{"compound": "PdCuIn intermetallic", "space_group": "P3m1", "method": "SevenNet-l3i5 (machine-learned potential)", "lowest zone-centre optic mode frequency (negative when imaginary) [cm-1]": 63.38}
{"compound": "HgGeSe2", "space_group": "Pmn21", "system": "+2.4% biaxial strain in the (001) plane", "method": "DFT (PBEsol)", "volume per atom [A^3/atom]": 24}
{"compound": "K2Na2OI2", "space_group": "I4/mmm", "system": "at 2 GPa", "method": "DFT (PBEsol)", "lattice parameter a [Å]": 5.044, "cell parameter along the c axis [Å]": 15.24, "crystal density [g cm⁻³]": 3.375, "mean nearest-neighbor separation [Å]": 2.526, "d_min(I–first shell) [Å]": 3.001, "largest I–ligand distance in the first coordination shell [Å]": 3.001}
{"compound": "Ge2SiC", "space_group": "R3m", "system": "at 12 GPa", "method": "AM05", "theoretical band gap Eg [eV]": 0.0}
{"compound": "Ni4GeSi3", "space_group": "R3", "system": "+1.2% shear strain between [11-20] and [0001]", "method": "DFT (PBEsol)", "N(E) within ~0.2 eV of EF [states/eV per atom]": 0.345, "E_strain [meV atom⁻¹]": 0.192, "shear stress τ [GPa]": 0.431}
{"compound": "cubic SrZrO3", "space_group": "Pm-3m", "method": "PBE0@PBE", "theoretical minimum direct band gap [eV]": 6.254}
{"compound": "TaNb3C4", "space_group": "Pmmm", "system": "+3% uniaxial strain along [001], other dimensions held", "method": "DFT (r2SCAN)", "theoretical band gap Eg [eV]": 0.0}
{"compound": "WSSe", "space_group": "R3m", "system": "at 2 GPa", "method": "vdW-DF-cx", "volume per atom [A^3/atom]": 18}
{"compound": "indium gallium arsenide In2GaAs3", "space_group": "I-4m2", "system": "-3% biaxial strain in the (001) plane", "method": "DFT (PBEsol)", "theoretical band gap Eg [eV]": 0.0}
{"compound": "sodium iron zinc arsenide Na4Fe3ZnAs4", "space_group": "Pmm2", "system": "+1% uniaxial strain along [100]", "method": "TPSS", "magnetic moment [μB/atom]": 0.7}
{"compound": "In3NSb2", "space_group": "P3m1", "method": "optB88-vdW", "N(E) within ~0.2 eV of EF [states/eV per atom]": 0.290}
{"compound": "ScGaN2", "space_group": "R-3m", "system": "on the lattice of ScInN2", "method": "SevenNet-0+D3(BJ) (machine-learned potential)", "lowest zone-centre optic mode frequency (negative when imaginary) [cm-1]": -132.4}
{"compound": "InSn3 intermetallic", "space_group": "Fm-3m", "system": "-0.8% uniaxial strain along [111]", "method": "DFT (r2SCAN)", "remark": "doubtful", "average Fermi velocity [10⁵ m/s]": 11.04}
{"compound": "Be4Se3S5", "space_group": "P1", "method": "DFT (LDA)", "theoretical minimum direct band gap [eV]": 0.711}
{"compound": "AuAlSTe", "space_group": "R3m", "method": "LAK", "remark": "doubtful: the gap is so narrow that the bands may be crossed or inverted", "theoretical minimum direct band gap [eV]": 0.061}
{"compound": "copper indium diselenide (CuInSe2)", "space_group": "R3m", "system": "-2.25% biaxial strain in the (10-10) plane, other dimensions held", "method": "DFT (PBE)", "mean nearest-neighbor separation [Å]": 2.463, "d_min(Cu–first shell) [Å]": 2.398, "largest Cu–ligand distance in the first coordination shell [Å]": 2.516}
{"compound": "cesium lithium vanadium oxide Cs2LiVO4", "space_group": "Cmc21", "system": "+1% biaxial strain in the (001) plane", "observed": "Cs2LiVO4 (Cmc21): a = 6.105, b = 12.226, c = 8.155 Å (diffraction, on the paper's own axes)", "method": "DFT (PBEsol)", "lattice parameter a [Å]": 6.059, "cell length b [Å]": 12.24, "cell parameter along the c axis [Å]": 8.096, "crystal density [g cm⁻³]": 4.287, "mean nearest-neighbor separation [Å]": 2.075, "d_min(Li–first shell) [Å]": 1.913}
{"compound": "Sn4S5Te2Se", "system": "sheet, +1% biaxial strain in its plane", "method": "DFT (PBE)", "work function Φ [eV]": 5.2}
{"compound": "CuNi intermetallic", "space_group": "P-6m2", "method": "DFT (r2SCAN)", "average Fermi velocity [10⁵ m/s]": 3.714}
{"compound": "HfZr2TaO8", "space_group": "Amm2", "method": "DFT (r2SCAN)", "volume per atom [A^3/atom]": 11}
{"compound": "thorium technetium silicide ThTc2Si2", "space_group": "I4/mmm", "system": "+0.8% biaxial strain in the (001) plane", "method": "r2SCAN+SOC", "remark": "doubtful", "E_strain [meV atom⁻¹]": 0.516}
{"compound": "rubidium gold selenide RbAuSe", "space_group": "Cmcm", "system": "+0.8% biaxial strain in the (100) plane", "method": "GW (G0W0 from PBEsol)", "theoretical band gap Eg [eV]": 2.8}
{"compound": "InB2N3", "space_group": "Fmm2", "method": "r2SCAN+rVV10", "crystal density [g cm⁻³]": 4.566, "mean nearest-neighbor separation [Å]": 1.558, "lattice parameter a [Å]": 6.283, "cell length b [Å]": 8.473, "cell parameter along the c axis [Å]": 4.876, "average nearest-neighbor distance at the 3-coordinate In site [Å]": 2.031}
{"compound": "B2 MgAg", "observed": "C11 85 GPa", "method": "vdW-DF-C09", "N(E) within ~0.2 eV of EF [states/eV per atom]": 0.277, "average Fermi velocity [10⁵ m/s]": 12.89, "arithmetic mean of the Voigt and Reuss shear moduli [GPa]": 37.17, "E_VRH [GPa]": 96.10, "C11 [GPa]": 98.78, "polycrystalline Poisson's ratio ν (Hill average)": 0.293}
{"compound": "TaMoIr2 intermetallic", "space_group": "P4/mmm", "method": "optB88-vdW", "volume per atom [A^3/atom]": 16}
{"compound": "aluminum scandium nitride Al2Sc5N7", "space_group": "I-4m2", "method": "PW91", "theoretical minimum direct band gap [eV]": 2.133}
{"compound": "CuAu-ordered GaAlAs2", "method": "PBE+D3(BJ)", "remark": "without LO-TO splitting", "ω_max(Γ) [cm-1]": 371}
{"compound": "Zn2SeTe", "space_group": "P3m1", "system": "-0.75% biaxial strain in the (11-20) plane", "method": "DFT (PBE)", "lowest zone-centre optic mode frequency (negative when imaginary) [cm-1]": 43.20}
{"compound": "barium iron molybdate (Ba2FeMoO6)", "space_group": "P4/mmm", "system": "P4/mmm order with 33% unlike pairs", "observed": "Ba2FeMoO6 (Fm-3m): volume 13.13 Å³/atom (diffraction)", "method": "SevenNet-0 (machine-learned potential)", "volume per atom [A^3/atom]": 14}
{"compound": "lead zirconate (PbZrO3)", "space_group": "P4mm", "method": "DFT (LDA)", "electron effective mass m* [m₀]": 0.31}
{"compound": "trigonal antimony triiodide", "system": "+3% biaxial strain in the (0001) plane", "observed": "unstrained SbI3 (R-3): band gap 2.3 eV", "method": "HSE06@PBE", "theoretical band gap Eg [eV]": 2.5}
{"compound": "4H-silicon carbide", "observed": "SiC (3C, F-43m): smallest direct gap 6.0 eV (298 K)", "method": "DFT (r2SCAN)", "theoretical minimum direct band gap [eV]": 3.789}